Task: estimate the DFT-PBEsol result for zinc-blende SiGe in F-43m.
Answer: polycrystalline shear modulus in the Voigt-Reuss-Hill approximation 57.35 GPa, aggregate Young's modulus Y (VRH) 139.3 GPa, elastic modulus C11 138.4 GPa, elastic modulus C12 52.75 GPa and elastic modulus C44 69.75 GPa

Task: estimate the PET-OMat-S (machine-learned potential) result for NiAl3 in P-6m2.
Answer: volume per atom 14 Å³/atom

In experiments on Ca (Fm-3m) at ambient pressure, the volume is 43.93 Å³/atom (298 K, diffraction).
Q: What does DFT-PBEsol give for fcc Ca in Fm-3m (1 GPa)?
A: The volume per atom is 39 Å³/atom.

In the lab, ZnSe (cubic, F-43m) at ambient pressure shows a band gap of 2.6 eV.
Task: estimate the HSE06@PBE result for ZnSe (1 GPa).
Answer: calculated lowest direct bandgap 2.443 eV

In experiments on unstrained SrCl2 (Fm-3m), the band gap is 7.5 eV.
Task: estimate the DFT (LDA) result for fluorite-type SrCl2 in Fm-3m (+3% biaxial strain in the (001) plane).
Answer: calculated energy gap 4.9 eV

Task: estimate the RPBE result for CdZnS2 in P-4m2 (-2.4% equibiaxial strain in (001)) (remark: without LO-TO splitting).
Answer: highest optical phonon frequency at Γ 292 cm^-1

In experiments on NaYS2 (R-3m) at ambient pressure, the highest zone-centre phonon is 279 cm⁻¹ (powder, Raman).
Q: What does DFT-PBEsol give for NaYS2 in R-3m (at 2 GPa) (remark: without LO-TO splitting)?
A: The highest optical phonon frequency at Γ is 281 cm^-1.

Q: What does DFT-PBEsol give for Li2CN2 in I4/mmm (+1.8% [100]/[001] shear strain)?
A: The min. optical phonon freq. at Γ (imag. as negative) is 284.7 cm^-1 and the lattice thermal conductivity κ_⊥ (normal to c) at 300 K is 16.79 W/(m K).

Measurements on unstrained Mg2Si (Fm-3m) find an electron mobility of 405 cm²/(V s) (300 K).
Task: estimate the PBEsol on HSE06 bands + SOC result for antifluorite Mg2Si (+1.5% [001] uniaxial strain).
Answer: electron mobility averaged over all directions at 300 K 499.4 cm²/(V s), electron mobility μ_e in the loading direction at T = 300 K 590.3 cm²/(V s) and mean transverse electron mobility (⊥ to the loading axis, 300 K) 454.0 cm²/(V s)

Task: estimate the EAM (force field) result for CuWMoAl in F-43m.
Answer: volume per atom 16 Å³/atom

Q: What does r2SCAN+rVV10 give for graphite (C) in P63/mmc ((0001) plane strained biaxially by +2.4%, remaining dimensions unchanged)?
A: The strain-induced change in total energy is 37.68 meV atom⁻¹ and the half-trace of the in-plane stress tensor (compression negative) is 27.65 GPa.

Q: What does DFT (LDA) give for Li2RhIn in F-43m?
A: The volume per atom is 14 Å³/atom.

Q: What does PBE+SOC give for Ti2Ga in P63/mmc (-1.5% equibiaxial strain in (0001))?
A: The density of electronic states g(E) within roughly 0.2 eV on either side of the Fermi level is 1.079 states/eV per atom.

Task: estimate the PET-MAD-S 1.6 (machine-learned potential) result for WIrGe2 in Fm-3m.
Answer: volume per atom 15 Å³/atom

Q: What does DFT-PBEsol give for LaAgSb2 in P4/nmm?
A: The enthalpy of formation is -0.8 eV atom⁻¹.

Q: What does PET-OMAD-S (machine-learned potential) give for Mg4Ni3AgSb4 in P-43m?
A: The volume per atom is 19 Å³/atom.